Computed values

Within DFT (r2SCAN), Zn2Na2O3 (P2_1/c) is found to have an atomic volume of 13 Å^3/atom. Experiment gives Zn2Na2O3 (P21/c) a volume of 12.91 Å³/atom (diffraction).
Within DFT (r2SCAN), ordered Sr0.2Ca0.8Mg (P4/mmm) is found to have an avg. Bader vol. (Sr) of 25.2 Å^3, an avg. Bader vol. (Ca) of 18.5 Å^3 and an avg. Bader vol. (Mg) of 45.0 Å^3.
Within DFT (r2SCAN), Ir2SmBa3O9 (P6_3/mmc) is found to have a nearest-neighbour Ir–O distance of 1.95 Å, a nearest-neighbour Sm–O distance of 2.26 Å and a nearest-neighbour Ba–O distance of 2.89 Å.
Within r2SCAN+rVV10, C20H14Co (P-1) is found to have an E_f of 0.1 eV per atom.
Pt5GeAs (P4/mmm) was studied in DFT (r2SCAN), where its imaginary dielectric function ε_2 (interband only) at 3 eV equals 17 and its imaginary dielectric function ε_2 (interband only) at 5 eV equals 8.0.
Within hybrid DFT (HSE06), AgLiTe (F-43m) is found to have a calculated E_g^dir of 1.11 eV, a calculated fundamental gap including spin–orbit effects of 0.86 eV and a calculated lowest direct energy gap with spin–orbit effects of 0.86 eV.
InCuNi2 (Pmmn) was studied in DFT (r2SCAN), where its Ni-3d N(E_F) per eV per Ni atom equals 0.55, its Cu-3d N(E_F) per eV per Cu atom equals 0.12, its In-5s N(E_F) per eV per In atom equals 0.053 and its In-5p N(E_F) per eV per In atom equals 0.30.
Within r2SCAN+rVV10 shifted to the HSE06 gap, CaHAt2 (P-1) is found to have a principal refractive index at 589 nm (axis nearly normal to the ab plane) of 2.04, a refractive index at 589 nm in a direction 39° from the b axis of 2.08 and an index of refraction at 589 nm along a principal axis tilted 40° from a of 2.09.
Within DFT (r2SCAN), Ir2Fe (P-3m1) is found to have an average net Bader charge per Fe atom of 0.62 e and an average net Bader charge per Ir atom of -0.31 e.
Sn2GeBr6 (P-3m1) was studied in r2SCAN+rVV10, where its energy offset between the first and second valence bands equals 0.05 eV.
Ba3Pb2B3O9Cl (C222_1) was studied in DFT (r2SCAN), where its E_f equals -2.6 eV per atom.
Within hybrid DFT (HSE06), AcSb5O12 (R-3m) is found to have a calculated energy gap of 4.7 eV.
Within r2SCAN+U shifted to the HSE06 gap, MoScCa2O6 (P2_1/c) is found to have a refractive index n for 589 nm light polarised at 57° to the c axis of 1.99, a refractive index for 589 nm light polarised parallel to the b-axis of 2.04 and an index of refraction at 589 nm along a principal axis tilted 22° from a of 2.09.
Within r2SCAN+rVV10, C12H14I6N2 (P-1) is found to have a number of 2p electrons per carbon atom in filled states of 2.6, an occupied C 2p band centre relative to the VBM of -5.95 eV, a number of 1s electrons per hydrogen atom in filled states of 0.6, an occupied H 1s band centre relative to the VBM of -6.49 eV, a number of 2p electrons per nitrogen atom in filled states of 2.5 and an occupied N 2p band centre relative to the VBM of -6.70 eV.
LaPdPt3B (P6/mmm) was studied in DFT (r2SCAN), where its number of 5d electrons per lanthanum atom in filled states equals 2.0, its barycentre of the filled part of the La 5d band referenced to the Fermi energy equals -3.45 eV, its number of 4f electrons per lanthanum atom in filled states equals 0.2, its barycentre of the filled part of the La 4f band referenced to the Fermi energy equals -2.66 eV, its number of 4d electrons per palladium atom in filled states equals 9.3 and its barycentre of the filled part of the Pd 4d band referenced to the Fermi energy equals -2.61 eV.
Within hybrid DFT (HSE06), C6H2Ag2N2O4 (P4_3) is found to have a calculated E_g^dir of 2.82 eV and a calculated fundamental gap including spin–orbit effects of 2.79 eV.
Within DFT (r2SCAN), NaSbS2 (C2/m) is found to have an electron effective mass along [010] of 0.037 mₑ, an effective mass m_n* for electrons 10° away from [10−1] of 0.67 mₑ and an electron effective mass at 29° from c* of 2.4 mₑ.
Within DFT (r2SCAN), Ni2CoMo (I-4m2) is found to have a modulus of the cobalt nuclear quadrupole coupling e²Qq/h of 4.93 MHz and a highest pure quadrupole resonance frequency of cobalt of 1.06 MHz.
Within r2SCAN+rVV10, SnY4SbSe2 (P2/m) (remark: metallic, and in good metals electrons carry most of the heat) is found to have a Pugh's ratio B/G of 1.60, a longitudinal sound velocity v_L of 4.65 km/s, a speed of sound (transverse waves) of 2.72 km/s, an average acoustic velocity of 3.01 km/s, a Debye characteristic temperature of 300 K and a theoretical minimum κ_L of 0.63 W/(m K).
Mn2CaAsN (Cmcm) was studied in DFT (r2SCAN), where its maximum sphere-projected spin moment equals 3.11 μB and its min E(other magnetic orders) − min E(altermagnetic orders) equals -279 meV per magnetic atom.
Ir19Ca5P12 (P-62m) was studied in DFT (r2SCAN), where its Fermi-level DOS including spin-orbit effects equals 0.28 per eV per atom and its cohesive energy per atom with spin-orbit coupling (SOC) equals 5.56 eV per atom.
Y2InSi (P21/m) was studied in DFT (r2SCAN), where its Re(ε) at 633 nm equals 5.4 and its optical dielectric constant (imaginary part, 633 nm) equals 12.
Within r2SCAN+U, MgFeVMo3O14 (P21) is found to have a Mg-site V_zz of 0.23 ×10²¹ V/m², a η of the EFG at Mg of 0.60, a modulus of the magnesium nuclear quadrupole coupling e²Qq/h of 1.12 MHz, a highest pure quadrupole resonance frequency of magnesium of 0.317 MHz, a Fe-site V_zz of -2.24 ×10²¹ V/m² and a η of the EFG at Fe of 0.72.
Within DFT (r2SCAN), Ti2Ag (I4/mmm) is found to have a maximum ρλ over the transport axes of 17.9 ×10⁻¹⁶ Ω m².
Within r2SCAN+rVV10, Bi3La2Ca4O2 (I4/mmm) is found to have a Fermi-level DOS including spin-orbit effects of 0.28 per eV per atom.
Within hybrid DFT (HSE06), ScAc2Rb3S6 (C2/m) is found to have a calculated energy gap of 3.4 eV.
Ga5AgY6 (Cmmm) was studied in DFT (r2SCAN), where its 44 component of the elastic stiffness tensor in Voigt notation equals 52.6 GPa, its 55 component of the elastic stiffness tensor in Voigt notation equals 53.6 GPa and its 66 component of the elastic stiffness tensor in Voigt notation equals 19.9 GPa.
Within DFT (r2SCAN), Fr2RbGaF6 (Fm-3m) is found to have a Fr-site V_zz of 0.00 ×10²¹ V/m², a Rb-site V_zz of 0.00 ×10²¹ V/m², a Ga-site V_zz of 0.00 ×10²¹ V/m², a F-site V_zz of 7.99 ×10²¹ V/m² and a η of the EFG at F of 0.00.
Within DFT (r2SCAN), Co2S3 (Pbcn) is found to have an average net Bader charge per Co atom of 0.78 e and an average net Bader charge per S atom of -0.52 e.
Within DFT (r2SCAN), Ag4CaSi2 (Cmmm) is found to have an imaginary dielectric function ε_2 (interband only) at 0.5 eV of 25, an imaginary dielectric function ε_2 (interband only) at 0.75 eV of 24, an imaginary dielectric function ε_2 (interband only) at 1 eV of 18, an imaginary dielectric function ε_2 (interband only) at 1.25 eV of 15, an imaginary dielectric function ε_2 (interband only) at 1.5 eV of 13 and an imaginary dielectric function ε_2 (interband only) at 2 eV of 11.
Within r2SCAN+rVV10, RbAgPuCl5 (C2/c) is found to have an atomic volume of 31 Å^3/atom.
CaZr4Zn5 (P4/mmm) was studied in DFT (r2SCAN), where its unscreened plasma energy of the conduction electrons equals 2.28 eV, its lowest bare plasma energy over all polarisations equals 1.10 eV, its lowest plasmon excitation energy equals 14.40 eV, its α_s (opaque sample) equals 45 %, its daylight transmittance of a 10 nm film equals 20 % and its width of the hyperbolic region equals 0.00 eV.